[PET-OMat-S (machine-learned potential)] TiNbMo2 (Imm2, No. 44), -0.8% [100] uniaxial strain: volume = 16.4 Å³ per atom
[GGA-PBE] Si3Sb4 (P63/m, No. 176): volume = 32.9 Å³ per atom
[GFN1-xTB (tight binding)] ordered Ge0.25Si0.75C (P3m1, No. 156): volume = 11.5 Å³ per atom
[GGA-PBEsol] Li2Mn3GaO8 (R-3m): volume = 9.6 Å³ per atom
[PBEsol+D3(BJ)] MgSnO2 (P4mm, No. 99): volume = 16.0 Å³ per atom
[SevenNet-0 (machine-learned potential)] RuZrMo4N6 (P3m1), +1% uniaxial strain along [1-100]: volume = 10.6 Å³ per atom
[PET-OMat-S+D3(BJ) (machine-learned potential)] Ge3SiO8 (Immm), -1.2% uniaxial strain along [100]: volume = 9.1 Å³ per atom
[PBEsol+D3] AlN (P63/mmc, No. 194), -0.75% [11-20] uniaxial strain: volume = 8.4 Å³ per atom; vs expt.: unstrained AlN (P63mc): volume 10.43 Å³/atom (diffraction)
[PET-OMat-S (machine-learned potential)] V2SnPbH2 (Pmm2, No. 25): volume = 13.6 Å³ per atom
[GGA-PBEsol] Cs2SrV4O12 (P4/mmm), at 3 GPa: volume = 17.4 Å³ per atom; vs expt.: Cs2SrV4O12 (P4/mmm) at ambient pressure: volume 18.40 Å³/atom (diffraction)
[GGA-PBE] Cu2S (Pn-3m, No. 224): volume = 20.3 Å³ per atom; vs expt.: Cu2S (P43212): volume 15.02 Å³/atom (diffraction)
[GGA-PBEsol] ZrTa3Si4 (Pm): volume = 15.6 Å³ per atom
[MACE-MPA-0 (machine-learned potential)] β-Li3N: volume = 8.6 Å³ per atom; vs expt.: Li3N (P6/mmm): volume 11.36 Å³/atom (diffraction)
[MACE-MPA-0 (machine-learned potential)] CdSc2SnO6 (P-6m2, No. 187), at 9 GPa: volume = 12.7 Å³ per atom
[GGA-PBE] InGa6Sb7 (R3m): volume = 30.9 Å³ per atom
[PET-OMAD-S (machine-learned potential)] In3AsSb2 (P3m1, No. 156): volume = 32.4 Å³ per atom
[GGA-PBE] TiAl (P-6m2): volume = 16.7 Å³ per atom
[PET-OMat-S (machine-learned potential)] WTi3Si4 (Pm), -0.5% uniaxial strain along [100]: volume = 14.6 Å³ per atom
[PET-MAD-S 1.6+D3(BJ) (machine-learned potential)] ordered W0.5Mo0.5S1.5Te0.5 (P3m1, No. 156), +3% (0001) biaxial strain: volume = 20.5 Å³ per atom
[PET-OMat-S (machine-learned potential)] Ba2In2MnO6 (I4/mmm, No. 139): volume = 16.3 Å³ per atom
[GGA-PBEsol] MnPtSb (F-43m): volume = 19.9 Å³ per atom; vs expt.: volume 19.81 Å³/atom (diffraction)
[r²SCAN] ordered Sn0.1Ge0.9 (Imm2, No. 44): volume = 24.0 Å³ per atom
[GGA-PBE] LiGaO2 (P4/mmm): volume = 8.6 Å³ per atom; vs expt.: LiGaO2 (Pna21): volume 10.75 Å³/atom (diffraction)
[r²SCAN] MgCd5S6 (P3m1): volume = 24.9 Å³ per atom